Formula	Space group	System	Theory	Remark	Mean atomic volume [A^3/atom]	observed
Sc4Te2Se	No. 166	biaxially strained by -1% in the (0001) plane	PET-OMAD-S (machine-learned potential)	-	23.2	-
ordered Sc0.5In0.5N	No. 156	biaxially strained by +1.5% in the (0001) plane	DFT-PBEsol	-	14.9	-
ordered Sn0.5Si0.5C	No. 160	-	PBEsol+D3	-	13.1	-
WS2	P63/mmc	+1.2% biaxial strain in the (0001) plane	PBE+D3(BJ)	-	17.7	unstrained WS2 (P63/mmc): volume = 17.68 Å³/atom (diffraction)
ZrSi3O8	No. 115	biaxially strained by +1.5% in the (001) plane	DFT-PBEsol	-	20.2	-
GaInO3	No. 155	-	DFT-PBEsol	-	11.2	GaInO3 (P63/mmc): volume = 11.42 Å³/atom (diffraction)
LiSrAlF6	P312	-	DFT-PBEsol	-	12.7	-
zinc-blende AlN	-	biaxially strained by -2% in the (111) plane	PW91	-	10.3	unstrained AlN (P63mc): volume = 10.43 Å³/atom (diffraction)
NaBi3	Pm-3m	-	DFT-PBEsol	-	29.1	-
NbKSe3	No. 160	-	DFT-r2SCAN	-	27.7	-
Hf2Si3C5	No. 156	-	SCAN	-	12.4	-
wurtzite InAs	P63mc	+1% biaxial strain in the (11-20) plane	DFT (LDA)	-	28.0	unstrained InAs (F-43m): volume = 27.79 Å³/atom (diffraction)
ZnMg2CdTe4	No. 8	-	DFT-PBEsol	-	32.2	-
SnHfSe4	No. 123	at 1 GPa	DFT-r2SCAN	-	24.3	-
In2Sb2Se3Te3	Imm2	-	PET-MAD-S 1.6 (machine-learned potential)	-	28.5	-
Cd3HgTe4	Cm	-1.5% biaxial strain in the (010) plane	PET-OMAD-S (machine-learned potential)	-	33.9	-
Ir5Ni3Ge4	Pmm2	at 6 GPa	SevenNet-0 (machine-learned potential)	doubtful: it relaxed to a cell whose proportions differ from the given one's by over 8%	13.5	-
ordered Ga0.25In0.75N	No. 156	-	DFT-PBEsol	-	14.5	-
Zr2YKO6	No. 123	-	DFT-PBE	-	14.0	-
Ge2SiN4	No. 11	biaxially strained by +0.8% in the (001) plane	PET-OMAD-S+D3(BJ) (machine-learned potential)	-	11.7	-
SnZnCdO4	No. 74	-3% [100] uniaxial strain	DFT-PBEsol	-	12.7	-
ordered Ge0.25Si0.75	No. 10	+0.5% [100] uniaxial strain	PET-OMAD-S (machine-learned potential)	-	20.7	-
Nb2Hf2CN3	No. 139	at 10 GPa	MACE-MPA-0 (machine-learned potential)	-	11.1	-
SnSiWO6	R3	+0.5% uniaxial strain along [0001]	DFT-PBE	-	13.4	-
ZrHfAl4C5	No. 160	biaxially strained by -1% in the (0001) plane	DFT-r2SCAN	-	11.7	-
α-Cs3Sb2Cl9	P-3m1	-	PET-OMat-S (machine-learned potential)	-	36.0	Cs3Sb2Cl9 (P321): volume = 33.68 Å³/atom (diffraction)
NbCsO3	No. 38	-	DFT-PBE	-	19.3	NbCsO3 (P21/c): volume = 18.67 Å³/atom (diffraction)
Li2NaKSe2	No. 99	biaxially strained by +1% in the (001) plane	PBE+D3(BJ)	-	21.6	-
MgCd5O6	P31m	-	MACE-MPA-0 (machine-learned potential)	-	16.1	-
Cs2PtGe2	P-3m1	-	DFT-PBEsol	-	44.4	-
TiSnS3Te	P3m1	+1% biaxial strain in the (0001) plane	PBE+D3(BJ)	-	22.8	-
Pd2Ru2GeSi3	No. 6	-	PET-OMat-S (machine-learned potential)	-	14.7	-